First-principles data

compound  space group  case  expt.  method  remark  result
Sc2Se2Te  -  two-dimensional structure, in-plane strain: +2.4%, biaxial  -  DFT-LDA  -  hole mass (harmonic mean over directions) 0.182 m_e
rock-salt NaF  Fm-3m  -  Poisson's ratio 0.24 (cubic, polycrystal, 293 K), longitudinal speed of sound 5.67 km/s (298 K), transverse speed of sound 3.33 km/s (isotropic speed), Debye temperature 492 K (NaCl structure, 298 K, from elastic constants)  GGA-PBEsol  -  Poisson's ratio (Hill average) 0.234; longitudinal speed of sound in a polycrystal 5.726 km/s; transverse speed of sound in a polycrystal 3.372 km/s; elastic Debye temperature 480.8 K
antimony  Fm-3m  -  volume 24.49 Å³/atom (diffraction)  CHGNet 0.3.0 (machine-learned potential)  -  volume 27.5 Å³ per atom
MgSnCSe  R3m  -  -  DFT-LDA  -  volume 21.5 Å³ per atom
BST50  Pmm2  under an applied pressure of 3 GPa  -  r2SCAN meta-GGA  doubtful  hole mass (harmonic mean over directions) 1.181 m_e
Zr3GeO8  Pmmm  +3% uniaxial strain along [010], other dimensions held  -  LAK  -  mean electron mass 0.36 electron masses
α-tin  Fd-3m  -  volume 34.19 Å³/atom (diffraction)  GGA-PBE  -  volume 36.8 Å³ per atom
CaSn3Se2S2  P4/mmm  (001)-plane biaxial strain: +2%, cell clamped out of plane  -  DFT-LDA  -  energy relative to the unstrained cell 9.491 meV/atom; mean in-plane stress, positive in tension 2.962 GPa
La2ScFeO6  R-3  -  -  PBE+U  -  net moment 0.50 μB per atom
CaMg2Sb2  P-3m1  uniaxial strain ε = -1.2% along [1-100]  -  GGA-PBE  -  mean electron mass 0.30 electron masses
Hf2VNi  P4/mmm  -  -  MACE-MPA-0 (machine-learned potential)  -  volume 17.0 Å³ per atom
AlBP2  Pmn21  -  -  PET-OMat-S (machine-learned potential)  -  volume 15.9 Å³ per atom
MoTiNiAl6  P2  under an applied pressure of 7.5 GPa  -  EAM (force field)  -  volume 15.3 Å³ per atom
PdTaNbS6  -  two-dimensional structure, in-plane strain: +1%, biaxial  -  GGA-PBEsol  -  mean distance to the nearest neighbour 2.398 Å; height between the outermost atoms 3.621 Å; shortest distance from Nb to its first shell of neighbours 2.468 Å; longest distance from Nb to its first shell of neighbours 2.598 Å
CdI2-type nickel dioxide  -  +0.75% (0001) biaxial strain  -  GW (G₀W₀@PBE)  -  calculated smallest direct gap 1.707 eV
GeSi3C4  P3m1  -  -  GGA-PBEsol  -  lattice constant a 3.115 Å; lattice constant c 10.20 Å; density 3.973 g/cm³; mean distance to the nearest neighbour 1.894 Å; shortest distance from C to its first shell of neighbours 1.875 Å; longest distance from C to its first shell of neighbours 1.990 Å
Ti4V3MoN4  Pmm2  -1.5% (010) biaxial strain  -  GGA-PBEsol  -  longest distance from N to its first shell of neighbours 2.111 Å; strain normal to the (010) plane 0.752 %
MgPb2Zn3Se6  P31m  -  -  DFT-LDA  -  density 5.811 g/cm³; mean distance to the nearest neighbour 2.506 Å; lattice constant a 7.006 Å; lattice constant c 7.453 Å; mean distance from the Pb site to its 4 nearest neighbours 2.869 Å
Cu4TiS4  I-42m  under an applied pressure of 20 GPa  -  HSE03  -  calculated smallest direct gap 2.551 eV
HfSnS3Se  P3m1  fixed TiSnS3Se cell  -  r2SCAN+D3(BJ)  -  mean distance to the nearest neighbour 2.552 Å; mean distance from the Hf site to its 6 nearest neighbours 2.524 Å
SnCuO2  P4mm  -  -  r2SCAN meta-GGA  doubtful: it includes the strain energy of another functional's geometry  energy of formation -0.90 eV per atom
CuAu-ordered InGaP2  P-4m2  -  -  GGA-PBEsol  -  lowest optical phonon at the zone centre (negative if imaginary) 79.11 cm⁻¹
titanium orthosilicate  C2  -  -  SevenNet-0 (machine-learned potential)  -  energy of formation -2.96 eV per atom
CrF2  P21/c  +1.5% uniaxial strain along [100]  -  GGA-PBE  -  mean electron mass 2.58 electron masses
Ti4Si3Ge  Fmmm  uniaxial [001] strain of +2.4%, laterally clamped  -  GGA-PBEsol  -  density of states within about 0.2 eV of the Fermi level 0.614 states/eV per atom; energy relative to the unstrained cell 3.738 meV/atom; uniaxial stress, positive in tension 3.427 GPa
Ge15Si  P3m1  -1.2% (0001) biaxial strain  -  GGA-PBE  doubtful  energy relative to the unstrained cell 3.107 meV/atom
WNiP8  P-31c  -  -  GGA-PBE  -  net moment 0.00 μB per atom
TiWC  P3m1  +1% biaxial strain in the (10-10) plane  -  GGA-PBEsol  -  density of states within about 0.2 eV of the Fermi level 0.328 states/eV per atom; mean Fermi velocity 2.213 10⁵ m/s; energy relative to the unstrained cell 3.467 meV/atom; mean in-plane stress, positive in tension 4.577 GPa
HfNbSi2  Pmc21  -  -  GGA-PBEsol  doubtful: it includes the strain energy of another functional's geometry  energy of formation -0.75 eV per atom
Mg3Zn3P4  P-43m  -  -  HSE06+D3(BJ)  -  calculated smallest direct gap 1.491 eV
Na2Hf3Cl8  R3m  +3% (11-20) biaxial strain  -  GGA-PBEsol  -  volume 23.4 Å³ per atom
NaMgHCl2  P2/m  -  -  GGA-PBEsol  without LO-TO splitting  top optical phonon 1662 cm⁻¹